First-principles data

tetragonal Ni$_{7}$Al (I4/mmm) / HSE06 / magnetic moment 0.6 μB/atom
tetragonal Gd$_{2}$BiO$_{2}$ (I4/mmm), (001) in-plane biaxial strain of +2% / HSE12s / magnetic moment 2.8 μB/atom
Ba2SrRuS6 (I4/m), at 1.5 GPa / PBEsol / magnetic moment 0.0 μB/atom
ilmenite nickel titanate (R$\bar{3}$), at 12 GPa / HLE17 / magnetic moment 0.4 μB/atom [experiment: NiTiO3 (R-3) at ambient pressure: saturation moment per atom = 0.446 μB (in a saturating field, 1.5 K, pulsed-field magnetisation)]
face-centered cubic nickel, +1.5% biaxial strain in (110), no Poisson relaxation / PBEsol / magnetic moment 0.6 μB/atom [experiment: unstrained Ni (Fm-3m): saturation moment per atom = 0.6 μB (bulk value)]
ZnFeO2 (Pmmm) / EV93 / magnetic moment 0.0 μB/atom
cubic Rb$_{2}$RuI$_{6}$ (Fm$\bar{3}$m) / LDA (remark: doubtful: the smearing may have much effect on the result) / magnetic moment 0.2 μB/atom
tetragonal CrPt$_{2}$In (P4/mmm), (001) in-plane biaxial strain of +1.2% / WC / magnetic moment 0.0 μB/atom
GdCoPbSi2 (Aem2), at 10 GPa / r2SCAN / magnetic moment 1.4 μB/atom
hexagonal URhAl (P$\bar{6}$2m) / PBEsol / magnetic moment 0.6 μB/atom [experiment: saturation moment per atom = 0.35 μB (single crystal, 2 K, SQUID magnetometry)]
Cr2FeGaN (P4/mmm), -1.2% biaxial strain in the (001) plane / LDA / magnetic moment 0.3 μB/atom
CoPt7 (Fm-3m), +2% biaxial strain in the (001) plane, other dimensions held / HISS (remark: doubtful) / magnetic moment 0.7 μB/atom
orthorhombic FeCuSn (Cmcm) / GAM / magnetic moment 0.0 μB/atom
tetragonal Mn$_{3}$Fe$_{3}$PtNi (P4mm) / PBEsol / magnetic moment 0.7 μB/atom
monoclinic MnCo$_{6}$ (C2/m) / r2SCAN / magnetic moment 2.0 μB/atom
Fe3Co3PdNi5 (Pmm2), at 16 GPa / PBEsol / magnetic moment 1.4 μB/atom
tetragonal Co$_{5}$CuAl$_{4}$ (P4/mmm), at 5 GPa / PBEsol / magnetic moment 0.1 μB/atom
orthorhombic KUCuS$_{3}$ (Cmcm) / HSE06 / magnetic moment 0.3 μB/atom
orthorhombic MnIrNiAl (Pmmm) / MS-B86bl (remark: doubtful: it relaxed to a cell whose proportions differ from the given one's by over 8%) / magnetic moment 1.2 μB/atom
cubic NbFe$_{4}$Rh (F$\bar{4}$3m), noncoplanar tetrahedral spin state / WC / magnetic moment 0.0 μB/atom
rhombohedral KTiTe$_{2}$ (R3m) / r2SCAN / magnetic moment 0.2 μB/atom
Mn5Ga (Cmmm) / LDA / magnetic moment 0.5 μB/atom
Fe8Co4SiGe3 (P-43m) / AM05 / magnetic moment 1.2 μB/atom
tetragonal Sr$_{2}$CuMnO$_{3}$Se (P4/nmm) / vdW-DF-C09 / magnetic moment 0.5 μB/atom